Simulation summary

Formula; Space group; System; Theory; Result; observed
hexagonal C₂MoNTi₂(101̄2); P6₃/mmc; -; r2SCAN meta-GGA; work function 4.25 eV; -
tetragonal As₂CaHg₂; I4₁/amd; temperature: 300; Boltzmann equation in PET-MAD, on a structure that the potential relaxed and DFT didn't; "share of the lattice thermal conductivity that is tunnelling between modes at 300 K by the Boltzmann equation in a learned potential 9.19 %; share of the heat-carrying phonons' scattering that is by four-phonon collisions at 300 K by the Boltzmann equation in a learned potential 20.8 %; free path beyond which half of the heat is carried at 300 K by the Boltzmann equation in a learned potential 13.2 nm; lattice thermal conductivity along a at 300 K by the Boltzmann equation in a learned potential 1.34 W/(m K); lattice thermal conductivity along b at 300 K by the Boltzmann equation in a learned potential 1.34 W/(m K); lattice thermal conductivity along c at 300 K by the Boltzmann equation in a learned potential 0.85 W/(m K)"; -
hexagonal Mo₂NOs₂; P6₃/mmc; -; vdW-DF-cx; net moment 0.00 μB/atom; -
orthorhombic AlO₅ScTi; Pnma; temperature: 300; Boltzmann equation in r2SCAN; "mean lattice thermal conductivity in r2SCAN at 300 K 9.1 W/(m K); lattice thermal conductivity in its worst direction at 300 K by the Boltzmann equation in r2SCAN 8.69 W/(m K); ratio of the best direction's lattice thermal conductivity to the worst's at 300 K by the Boltzmann equation in r2SCAN 1.11; mean width of the phonons, as a share of their frequency, at 300 K by the Boltzmann equation in r2SCAN 2.30 %; share of the lattice thermal conductivity that is tunnelling between modes at 300 K by the Boltzmann equation in r2SCAN 10.00 %"; -
orthorhombic BFS; Pnnm; -; HSE06+D3; volume 13.2 Å³/atom; -
rhombohedral NiO₂₁Pb₈Si₆; R3̄c; temperature: 300; Boltzmann equation in r2SCAN; "mean width of the phonons, as a share of their frequency, in r2SCAN at 300 K 6.2 %; share of the lattice thermal conductivity that is tunnelling between modes in r2SCAN at 300 K 54 %"; -
tetragonal GaLaLi₂S₄(1 1 0); I4̄2m; -; r2SCAN meta-GGA; surface energy 0.63 J/m2; -
tetragonal CCaNi; P4₂/mmc; -; r2SCAN meta-GGA; "largest atomic moment 0.46 μB; magnetisation 0.00 T; lead of parallel spins over the best other order -13 meV per magnetic atom"; -
AlGeF5; P212121; -; r2SCAN meta-GGA; net moment 0.00 μB/atom; -
orthorhombic ordered Cs₀.₅K₀.₅MgHF₂; Pmmm; -; HSE06 hybrid DFT; computed band gap 6.73 eV; -
trigonal N₆TiZn₃Zr₂; P31m; -; r2SCAN meta-GGA; "density 6.01 g/cm³; cohesive energy 5.18 eV/atom"; -
monoclinic Cu₃F₄O; C2/c; -; HSE06 hybrid DFT; "computed least direct gap 3.84 eV; density 5.08 g/cm³; energy above competing phases 2 meV/atom"; -
orthorhombic AlC₄NSi₄; Cmc2₁; -; HSE06 hybrid DFT; computed band gap 3.25 eV; -
cubic N₄SiZr₂; Fd3̄m; -; HSE06 hybrid DFT; computed band gap 0.00 eV; -
triclinic BiC₂CsO₆; P1̄; -; HSE06 hybrid DFT; computed band gap 5.20 eV; -
rhombohedral Mg₂N₅Ti₃; R3̄m; double counting: following, bands: r2scan, kelvin: 600, wavelength: 5000; r2SCAN+DMFT at 600 K with no U on the anions; "paramagnet's gap in DMFT's optics 0.0 eV; reflectance at 5000 nm by DMFT 75 %; absorption coefficient at 5000 nm by DMFT 25.7 per μm; weight of the conductivity under 0.5 eV by DMFT, as a share of the bands' 91 %; solar absorptance of a flat surface by DMFT 68 %; daylight transmittance of a metal's 10 nm film by DMFT 60 %"; -
RbTl2LaS3; P21/m; -; r2SCAN+rVV10; energy of formation -1.41 eV/atom; -
VPO4; Cmcm; temperature: 300; Boltzmann equation in PET-OMat, on a structure that the potential relaxed and DFT didn't; "mean lattice thermal conductivity at 300 K by the Boltzmann equation in a learned potential 16.19 W/(m K); lattice thermal conductivity in its best direction at 300 K by the Boltzmann equation in a learned potential 18.90 W/(m K); lattice thermal conductivity in its worst direction at 300 K by the Boltzmann equation in a learned potential 14.67 W/(m K); ratio of the best direction's lattice thermal conductivity to the worst's at 300 K by the Boltzmann equation in a learned potential 1.29; mean lattice thermal conductivity with one isotope of each element at 300 K by the Boltzmann equation in a learned potential 16.21 W/(m K); mean width of the phonons, as a share of their frequency, at 300 K by the Boltzmann equation in a learned potential 1.12 %"; -
rhombohedral Cu₆O₃Sn; R3̄; -; r2SCAN meta-GGA; volume 11.7 Å³/atom; -
orthorhombic FInO₄PTl; Pna2₁; -; HSE06 hybrid DFT; volume 15.8 Å³/atom; -
rhombohedral CaCo₃O₁₂Ti₄; R3; -; r2SCAN+U; volume 10.3 Å³/atom; -
rhombohedral ordered Ag₃Sn₃.₅Ge₁.₅P₆; R3; -; r2SCAN meta-GGA; "density 5.55 g/cm³; energy above competing phases 13 meV/atom; cohesive energy 3.35 eV/atom"; -
BaSrScGaO5; Cc; -; r2SCAN meta-GGA; electronic permittivity by r2SCAN 3.80; -
AgSb3Se5; Pnma; -; a learned potential, harmonic, on a structure that the potential relaxed and DFT didn't; "lowest optical phonon at Γ (negative if imaginary) by a learned potential -28 cm⁻¹; highest phonon at Γ without the LO shift by a learned potential 231 cm⁻¹; lowest phonon among the waves that double the cell (negative if imaginary) by a learned potential -24 cm⁻¹; most imaginary phonon (negative, or 0 if there is none) by a learned potential -28 cm⁻¹; top of the phonon spectrum by a learned potential 234 cm⁻¹"; -
rhombohedral Ge₇Li₁₇Mg₅Pd₇Te₄; R3m; -; r2SCAN+rVV10; volume 16.7 Å³/atom; -
LuAG (Al₅Lu₃O₁₂); -; -; r2SCAN meta-GGA; bulk modulus 194 GPa; bulk modulus 189 GPa (single crystal, from single-crystal elastic constants)
monoclinic O₆PbV₂; C2/m; -; a symmetry test for polarity (on r2SCAN+U's structure); ideal switching field 0 MV/cm; -
monoclinic Co₃Ge₅Hf₅Li₃Ni₂; C2; -; r2SCAN+rVV10; computed band gap 1.02 eV; -
MgSiTeO6; P42nm; (100) surface; r2SCAN meta-GGA; surface energy 1.23 J/m2; -
monoclinic Ga₃SiTiV₁₁(1 1 1̄); Cm; -; GGA-PBEsol; surface energy 2.37 J/m2; -
LiAlSiS4; P-42c; -; r2SCAN+rVV10; "density 1.76 g/cm³; energy above competing phases 108 meV/atom; cohesive energy 4.27 eV/atom"; -
monoclinic Ba₃O₆W; P2₁/c; temperature: 300; r2SCAN+U; lattice thermal conductivity along c at 300 K by the Boltzmann equation in r2SCAN+U 0.73 W/(m K); -